At the r2SCAN level, Ni₂ZnGa intermetallic (space group P2₁, #4) shows a V/N of 12.1 Å³ per atom. According to r2SCAN, BaSc₃₅As₂₅S₁₀ (space group Pmm2, #25) has a K0 of 90 GPa. At the r2SCAN+rVV10 level, ScHf₂Ge₄VSe₁₂ (space group C2, #5) shows an E_compound − E_competing phases of 62 meV per atom and a DOS at the Fermi level of 0.14 per eV per atom. At the HSE06+D3 level, the strontium indium tin oxide Sr₁₇In₂Sn₁₇O₃₆ (space group Pm, #6) shows a V/N of 19.7 Å³ per atom. According to r2SCAN+rVV10, the silver gold indium oxide AgAu₂In₃O₆ (space group C2/m, #12) has a shear modulus μ of 35 GPa and a modulus of elasticity in tension of 96 GPa. According to r2SCAN, CsMg₆(BF₄)F₁₂ (space group C2/m, #12) has a formation energy from the elements of -3.65 eV per atom. At the G0W0@r2SCAN level, Li₄Mg₂₄Zn₈Hf₃O₄₀ (space group P1, #1) shows a calculated difference between the direct and fundamental G0W0 band gaps without excitonic effects of 0.02 eV. According to r2SCAN, a (100)-oriented surface of BaAl₃ intermetallic (space group Cmcm, #63) has a surface energy of 0.75 J m-2. According to r2SCAN+rVV10, a (010)-oriented surface of CaY₃MgInSe₈ (space group Pmn2₁, #31) has a surface energy of 0.61 J m-2. According to r2SCAN+D4, tetragonal bismuth oxybromide (space group P4/nmm, #129) has a K0 of 39 GPa. According to r2SCAN+rVV10, Ba6Ge3B4N4 (space group Pm) has a V/N of 24.0 Å³ per atom. At the r2SCAN level, the zinc titanium nitride ZnTi₆N₄ (space group Cmcm, #63) shows a crystallographic density Dx of 5.49 g/cc, an E_compound − E_competing phases of 25 meV per atom, an atomisation energy per atom of 5.96 eV per atom and a DOS at the Fermi level of 0.46 per eV per atom. According to r2SCAN, the yttrium hafnium nitride Y₈HfN₁₁ (space group P4mm, #99) has a net magnetization of 0.00 μB per atom. At the HSE06 level, the copper zinc aluminum sulfide CuZn₂AlS₄ (space group I-4, #82) shows a net magnetization of 0.00 μB per atom. As measured, GeTe (R3m) has an optical gap of 0.5 eV. At the r2SCAN level, germanium telluride (space group P2₁3, #198) shows a calculated electronic band gap of 1.11 eV. Measurements on Li4RhH5 (Cmcm) find a volume of 7.78 Å³/atom (diffraction). According to r2SCAN, the lithium rhodium hydride Li₄RhH₅ (space group I4/m, #87) has a V/N of 7.9 Å³ per atom. According to r2SCAN, cubic hafnium pyrovanadate (space group Pa-3, #205) has a K0 of 79 GPa. In experiments on Ag3AsO4 (P-43n), the band gap is 1.55 eV (powder, diffuse reflectance). At the HSE06 level, silver arsenate (space group I-42m, #121) shows a calculated min. direct gap of 1.66 eV and a calculated band gap with SOC of 1.25 eV. According to r2SCAN, CsLuSi₄Te₁₀ (space group I-4, #82) has a crystallographic density Dx of 3.64 g/cc, an E_compound − E_competing phases of 79 meV per atom and an atomisation energy per atom of 3.31 eV per atom. According to r2SCAN+rVV10, without spin-orbit coupling, averaged at 300 K, over all directions, RbBa₃Hf₃O₈F₃ (space group P4/nmm, #129) has an average hole effective mass of 1.81 m₀. At the r2SCAN level, the calcium bismuth scandium oxide Ca₂BiScO₆ (space group P2₁/c, #14) shows a net magnetization of 0.00 μB per atom. According to the study of a defect (r2SCAN, against HSE06's band edges), the Ga_Sn defect in BeSnAsP (space group Cc, #9) has a ΔHf of the defect at EF = E_VBM + Eg/2 in its most favorable growth limit of 0.06 eV. According to r2SCAN+rVV10, Ba₆Ga₂TeO₁₂ (space group C2/m, #12) has a net magnetization of 0.00 μB per atom. According to r2SCAN, Li2HfN2 (space group P-3m1) has a V/N of 9.9 Å³ per atom.